DFT results

Formula; Space group; lab value; Functional; V/N [A^3/atom]
Pb2VO2F5; P-1, No. 2; volume 14.36 Å³/atom (100 K, diffraction); r2SCAN; 14.4